Simulation summary

K5La4Si4O16F (I-4) by HSE06 hybrid DFT → calculated Eg^dir 6.92 eV
LiMn2FeO6 (R3) by HSE06 hybrid DFT → calculated Eg 2.1 eV
Pt2CuSi (P4/mmm) by r2SCAN meta-GGA → calculated Eg 0.0 eV
HI (P-421c) by r2SCAN+rVV10 → ΔHf 0.0 eV atom⁻¹
Cs2WS4 (P3m1) by r2SCAN+rVV10 → V/N 37 Å³/atom; vs experiment: Cs2WS4 (Pnma): volume 33.20 Å³/atom (170 K, diffraction)
LN-type ZnTiO3 by HSE06 hybrid DFT → calculated Eg 4.6 eV; vs experiment: ZnTiO3 (R-3): band gap 3.1 eV
FeAsS (P21/c) by r2SCAN meta-GGA → ρ 6.34 g/cm3, decomposition energy ΔEd (compound minus competing phases) 5 meV atom⁻¹, atomization energy per atom 3.86 eV atom⁻¹; vs experiment: density 6.1 g/cm³ (arsenopyrite, 298 K)
Ba3Au (Immm) by DFT (PBEsol) → ΔHf -0.4 eV atom⁻¹
Mg6AuGa2 (P-62c) by r2SCAN, for the best-conducting or the mean polarisation → energy of the lowest-lying plasmon mode for the most conducting or the mean polarization 12.21 eV
CsGeH3 (Cm) by r2SCAN+rVV10 → magnetic moment 0.0 Bohr magnetons per atom
SnSb (F-43m) by r2SCAN+rVV10 → ρ 5.10 g/cm3, decomposition energy ΔEd (compound minus competing phases) 283 meV atom⁻¹, atomization energy per atom 2.86 eV atom⁻¹, DOS at EF 1.19 per eV per atom; vs experiment: SnSb (phase not stated): density 6.94 g/cm³
Li2TbGa (Fm-3m) by r2SCAN meta-GGA → ρ 5.64 g/cm3, decomposition energy ΔEd (compound minus competing phases) 55 meV atom⁻¹, DOS at EF 0.18 per eV per atom